Computed values

MgLu2S4 (Fd-3m), started as Fd-3m
functional: MACE-MPA-0+D3(BJ) (machine-learned potential)
atomic volume: 22.9 Å³ per atom
measured: volume = 23.44 Å³/atom (diffraction)

Ga₅InN₆ (Cm), +2% uniaxial strain parallel to [001]
functional: r²SCAN
atomic volume: 12.2 Å³ per atom

Sr2TiRuO6 (I4/m), +2.4% biaxial strain in the (001) plane
functional: PBE
atomic volume: 12.6 Å³ per atom

PbSe₄SiZn (I-4)
functional: r²SCAN
atomic volume: 29.0 Å³ per atom

alpha-cesium antimony chloride (P321)
functional: PET-OMAD-S (machine-learned potential)
atomic volume: 32.6 Å³ per atom
measured: volume = 33.68 Å³/atom (diffraction)

TaVS5 (I4mm)
functional: PET-MAD-S 1.6 (machine-learned potential)
atomic volume: 31.6 Å³ per atom

AsGa₂Sb (P3m1)
functional: MS2
atomic volume: 25.7 Å³ per atom

Cd₂HgSeTe₂ (P3m1)
functional: Stillinger-Weber (force field)
atomic volume: 31.8 Å³ per atom

AgAl₆Cu (P-6m2), under 2.5 GPa
functional: WC
atomic volume: 16.3 Å³ per atom

MgCd2Zn3O6 (R3)
functional: PBE
atomic volume: 13.8 Å³ per atom

NbScSn₄ (I422), (110) in-plane biaxial strain of -1.5%
functional: PBEsol
atomic volume: 22.5 Å³ per atom

scheelite-type INaO₄, (001) in-plane biaxial strain of -3%
functional: PBE
atomic volume: 14.6 Å³ per atom
measured: unstrained INaO4 (I41/a): volume = 14.18 Å³/atom (diffraction)